DFT results

CoPdPt (R-3m)
functional: r²SCAN
largest local moment: 2.13 Bohr magnetons
μ_0M_s: 0.73 T
magnitude of the spin polarisation of the Fermi-level density of states: 49 %
energy advantage of parallel spin alignment over the best alternative arrangement: 5 meV per magnetic atom

Y₂ScSiC (Cmcm)
functional: r²SCAN
largest local moment: 0.17 Bohr magnetons
μ_0M_s: 0.00 T
magnitude of the spin polarisation of the Fermi-level density of states: 0.00 %
energy advantage of parallel spin alignment over the best alternative arrangement: -16 meV per magnetic atom

Cu₃Mg₁₆O₁₉ (P1)
functional: r2SCAN+U
remark: the magnetic order is undecided
largest local moment: 0.69 Bohr magnetons
energy advantage of parallel spin alignment over the best alternative arrangement: 0.0 meV per magnetic atom

EuGe₁₆Te₃₁ (P1)
functional: r2SCAN+rVV10
remark: the magnetic order is undecided
largest local moment: 6.83 Bohr magnetons
μ_0M_s: 0.05 T
energy advantage of parallel spin alignment over the best alternative arrangement: 0.0 meV per magnetic atom

Bi₁₀MnTe₇ (P3̄m1)
functional: r2SCAN+U+rVV10
largest local moment: 4.61 Bohr magnetons
μ_0M_s: 0.00 T
magnitude of the spin polarisation of the Fermi-level density of states: 0.00 %
energy advantage of parallel spin alignment over the best alternative arrangement: -5 meV per magnetic atom

Lu₂Co₃O₇ (Pnnm)
functional: r²SCAN
remark: the magnetic order is undecided
largest local moment: 2.52 Bohr magnetons
μ_0M_s: 0.00 T
energy advantage of parallel spin alignment over the best alternative arrangement: -54 meV per magnetic atom

Sc₃Ti₄MoN₈ (R3̄m)
functional: r²SCAN
largest local moment: 0.65 Bohr magnetons
μ_0M_s: 0.04 T
magnitude of the spin polarisation of the Fermi-level density of states: 12 %
energy advantage of parallel spin alignment over the best alternative arrangement: 16 meV per magnetic atom

TcFe₂Co (Fm3̄m)
functional: r²SCAN
remark: the magnetic order is undecided
largest local moment: 2.95 Bohr magnetons
μ_0M_s: 0.00 T
magnitude of the spin polarisation of the Fermi-level density of states: 0.00 %
energy advantage of parallel spin alignment over the best alternative arrangement: -4 meV per magnetic atom

NiAs-type chromium antimonide
functional: r2SCAN+rVV10
largest local moment: 3.19 Bohr magnetons
μ_0M_s: 0.00 T
magnitude of the spin polarisation of the Fermi-level density of states: 0.00 %
energy advantage of parallel spin alignment over the best alternative arrangement: -86 meV per magnetic atom
expt.: ordered moment 2.5 μB (for Cr, 5 K, neutron powder diffraction)

Ti4Nb4Re4Hg3 (I4/mmm)
functional: r²SCAN
largest local moment: 0.98 Bohr magnetons
μ_0M_s: 0.00 T
magnitude of the spin polarisation of the Fermi-level density of states: 0.00 %
energy advantage of parallel spin alignment over the best alternative arrangement: -6 meV per magnetic atom

W₂Re₅Fe₆ (R3̄m)
functional: r²SCAN
largest local moment: 2.28 Bohr magnetons
μ_0M_s: 0.00 T
magnitude of the spin polarisation of the Fermi-level density of states: 0.00 %
energy advantage of parallel spin alignment over the best alternative arrangement: -22 meV per magnetic atom

VCr₂B₄ (Immm)
functional: r²SCAN
largest local moment: 1.23 Bohr magnetons
μ_0M_s: 0.00 T
magnitude of the spin polarisation of the Fermi-level density of states: 0.00 %
energy advantage of parallel spin alignment over the best alternative arrangement: -41 meV per magnetic atom